First-principles data

ZnPo in F-43m; PBEsol+SOC; mean atomic volume: 32 Å³ per atom; vs expt.: volume = 31.39 Å³/atom (diffraction)
tetragonal Y₅NiTe₄ in #87; MACE-MPA-0 (machine-learned potential); mean atomic volume: 28 Å³ per atom
hexagonal niobium monosulfide in #187, uniaxially strained by +0.75% along [11̄00]; rev-vdW-DF2; mean atomic volume: 16 Å³ per atom; vs expt.: unstrained NbS (P-6m2): volume = 15.55 Å³/atom (diffraction)
RhAlCu2 in Pmm2, -1% biaxial strain in the (001) plane; DFT-PBEsol; mean atomic volume: 13 Å³ per atom
tetragonal VW₄Si₃ in #140; DFT-PBEsol; mean atomic volume: 14 Å³ per atom
LaAuTe2 in Pc; MACE-MPA-0+D3(BJ) (machine-learned potential); mean atomic volume: 36 Å³ per atom
Sr4Cu6AlGa in Fmm2; DFT-HSE06; mean atomic volume: 24 Å³ per atom
orthorhombic NbV₂C in #63; PET-OMat-S (machine-learned potential); mean atomic volume: 12 Å³ per atom
rhombohedral NaAg₂ScCl₆ in #146; MACE-MPA-0 (machine-learned potential); mean atomic volume: 25 Å³ per atom
tetragonal MoNi₅Al₄ in #123; PET-OMat-S (machine-learned potential); mean atomic volume: 12 Å³ per atom
C10H8I2N2Pt in C2/c; r2SCAN+rVV10; mean atomic volume: 13 Å³ per atom; vs expt.: volume = 13.24 Å³/atom (295 K, diffraction)
tetragonal HfZr₂NbSe₈ in #139; DFT-r2SCAN; mean atomic volume: 23 Å³ per atom
rhombohedral ordered HgS₀.₂Se₀.₂Te₀.₆ in #160, under biaxial strain of -1.6% in the (0001) plane; SOGGA; mean atomic volume: 31 Å³ per atom
rhombohedral BaSrRhGe in #160; PET-OMat-S (machine-learned potential); mean atomic volume: 36 Å³ per atom
tetragonal Zn₄GeSTe₄ in #107; DFT-PBEsol; mean atomic volume: 23 Å³ per atom
Fe6Pt5Ni in Immm, +2% biaxial strain in the (100) plane; EAM (force field); mean atomic volume: 13 Å³ per atom
rhombohedral Ac₂SeH₄ in #166; DFT-r2SCAN; mean atomic volume: 17 Å³ per atom
tetragonal IrPt₄Al₅ in #123; DFT-PBEsol; mean atomic volume: 14 Å³ per atom
Rh4AuIn3 in P4/mmm; DFT-r2SCAN; mean atomic volume: 16 Å³ per atom
orthorhombic Ga₅Sb₂AsS₃ in #25; DFT-PBEsol; mean atomic volume: 25 Å³ per atom
tetragonal RbAgC₂ in #131; PBEsol+D3; mean atomic volume: 26 Å³ per atom
rhombohedral KPrS₂ in #166, under biaxial strain of +0.8% in the (0001) plane; DFT-PBEsol; mean atomic volume: 27 Å³ per atom; vs expt.: unstrained KPrS2 (R-3m): volume = 27.77 Å³/atom (302 K, diffraction)
trigonal SnTi₃C₂Se₂ in #156, at a pressure of 2 GPa; N12; mean atomic volume: 14 Å³ per atom
tetragonal V₃Cr₂ in #139; DFT-PBEsol; mean atomic volume: 12 Å³ per atom